nine-layer rhombohedral RuBaO3, uniaxially strained by +1.6% along [0001]
functional: DFT-PBEsol
volume per atom: 13.5 Å^3/atom
expt.: unstrained RuBaO3 (R-3m): volume 13.78 Å³/atom (diffraction)

In3GaP3Bi in Pmm2
functional: DFT-PBEsol
volume per atom: 26.5 Å^3/atom

Sc2Te3 in C2/c, at 2 GPa
functional: DFT-r2SCAN
volume per atom: 29.0 Å^3/atom
expt.: Sc2Te3 (Fddd) at ambient pressure: volume 29.41 Å³/atom (298 K, diffraction)

SrCuNiZn2 in Cmcm
functional: DFT (LDA)
volume per atom: 16.6 Å^3/atom

ScLuSi2O7 in C2
functional: BEEF-vdW
volume per atom: 12.4 Å^3/atom

L10 MnPt, uniaxially strained by -0.8% along [001]
functional: MACE-MPA-0 (machine-learned potential)
volume per atom: 15.0 Å^3/atom
expt.: unstrained MnPt (P4/mmm): volume 13.79 Å³/atom (diffraction)

wurtzite HgS in P63mc
functional: Stillinger-Weber (force field)
volume per atom: 25.1 Å^3/atom
expt.: HgS (F-43m): volume 25.05 Å³/atom (diffraction)

AlZn2PN4 in I-4
functional: AM05
volume per atom: 10.4 Å^3/atom

AlZr2 in I4/mcm
functional: MACE-MPA-0 (machine-learned potential)
volume per atom: 20.9 Å^3/atom

CaLaPd6Au4 in Immm
functional: HISS
volume per atom: 19.4 Å^3/atom

ZrHf2S4Se2 in Cm
functional: DFT (LDA)
volume per atom: 21.8 Å^3/atom

Ni2MoV5 in P-4m2
functional: PET-OMat-S (machine-learned potential)
volume per atom: 13.0 Å^3/atom

PtMo2Ti3 in P4/mmm, pressurized to 4 GPa
functional: HISS
volume per atom: 15.1 Å^3/atom

HgTe in F-43m
functional: PET-OMAD-S+D3(BJ) (machine-learned potential)
volume per atom: 33.4 Å^3/atom
expt.: volume 33.85 Å³/atom (diffraction)

Mo2GeSi3 in P4/mmm
functional: DFT-r2SCAN
volume per atom: 13.8 Å^3/atom

Pd3VTi4 in P4/mmm
functional: PET-MAD-S 1.6 (machine-learned potential)
volume per atom: 15.4 Å^3/atom

Ir2MoHf3 in Cmmm
functional: mBEEF
volume per atom: 16.9 Å^3/atom

AlInP2 in P-4m2
functional: DFT (LDA)
volume per atom: 22.3 Å^3/atom

tetragonal BaO2 in I4/mmm
functional: MACE-MPA-0 (machine-learned potential)
volume per atom: 17.4 Å^3/atom
expt.: volume 16.33 Å³/atom (diffraction)

LaTaO4 in Cmc21
functional: r2SCAN+SOC
volume per atom: 13.7 Å^3/atom
expt.: volume 13.61 Å³/atom (diffraction)

Cu2YGeAs in I4mm
functional: DFT-r2SCAN
volume per atom: 17.0 Å^3/atom

TaVCO in P-6m2
functional: DFT-r2SCAN
volume per atom: 11.7 Å^3/atom

L10 PtCo, uniaxially strained by +2% along [001]
functional: revTPSS
volume per atom: 13.1 Å^3/atom
expt.: unstrained PtCo (P4/mmm): volume 13.34 Å³/atom (diffraction)

Al4Ni3Fe in P4/mmm
functional: SCAN+rVV10
volume per atom: 11.5 Å^3/atom